According to CAM-B3LYP+SOC, LaBiAl2O6 (space group No. 146) (+3% (0001) biaxial strain) has a computed band gap of 6.72 eV.
At the DSH level, GaAl2BP4 (space group No. 6) shows a computed band gap of 1.75 eV.
According to HISS+SOC, SrCaAuSb (space group No. 216) has a computed band gap of 0.53 eV.
According to B3LYP, hexagonal-diamond Ge (space group P63/mmc) has a computed band gap of 0.88 eV.
According to DFT-PBEsol, Cs2RbMg3H9 (space group R-3m) (-2% uniaxial strain along [11-20]) has a computed band gap of 2.70 eV.
At the hybrid DFT (HSE06) level, In2BiPO8 (space group Immm) shows a computed band gap of 1.13 eV.
According to hybrid DFT (HSE06), AlTiPt6 (space group P4/mmm) (on the lattice of MgTiPt6) has a computed band gap of 0.00 eV.
At the hybrid DFT (HSE06) level, Hf2ZrIr6Pt3 (space group No. 12) (-1.5% (001) biaxial strain) shows a computed band gap of 0.00 eV.
According to OFR2, Hf2Pt3 (space group No. 139) has a computed band gap of 0.00 eV.
According to DSH, MgLa2SiO6 (space group No. 87) has a computed band gap of 5.97 eV.
When LiF (Fm-3m) is measured, the band gap is 13.6 eV (direct). According to hybrid DFT (HSE06), LiF (space group No. 194) has a computed band gap of 9.92 eV.
According to DFT-PBEsol, TaAlN (space group No. 129) has a computed band gap of 0.00 eV.
According to r2SCAN+D3(BJ)-ATM, LiAg3TiSe4 (space group No. 215) has a computed band gap of 1.45 eV.
According to hybrid DFT (HSE06), BeZnSnPbBi4 (space group I-4) has a computed band gap of 0.00 eV.
At the GW (G0W0 from r2SCAN) level, Sr2SbSnP (space group No. 11) (fixed Sr2SbSnAs cell) shows a computed band gap of 0.96 eV.
At the hybrid DFT (HSE06) level, ZrAuCu2 (space group No. 25) (fixed ZrAuAg2 cell) shows a computed band gap of 0.00 eV.
When Bi2Te2Se (R-3m) is measured, the band gap is 0.3 eV (kawazulite, rhombohedral tetradymite-type, single crystal, 295 K, infrared reflectance with Kramers-Kronig analysis). At the GW (G0W0 from r2SCAN) level, kawazulite (Bi2Te2Se) shows a computed band gap of 0.67 eV.
At the DFT (LDA) level, ordered InBr2.5Cl0.5 (space group No. 1) shows a computed band gap of 2.50 eV.
In experiments on BaIn2O4 (monoclinic, P21/c) at ambient pressure, the band gap is 2.8 eV (powder, diffuse reflectance). At the DSH level, BaIn2O4 (space group No. 227) (at p = 4.5 GPa) shows a computed band gap of 4.47 eV.
At the r2SCAN+D3(BJ) level, BBr3 (space group No. 176) (at p = 1 GPa) shows a computed band gap of 3.91 eV.
According to hybrid DFT (HSE06), Al3PAs2 (space group No. 156) has a computed band gap of 2.06 eV.
According to HSE06+D3(BJ), 3R-MoS2 (space group No. 160) (-2.4% equibiaxial strain in (0001), other strain components zero) has a computed band gap of 1.49 eV.
At the r2SCANh level, ordered AlAs0.5Sb0.5 (space group No. 115) (-1.2% (001) biaxial strain) shows a computed band gap of 1.52 eV.
At the DFT (LDA) level, SnSi4C (space group Imm2) (at 12 GPa) shows a computed band gap of 0.00 eV.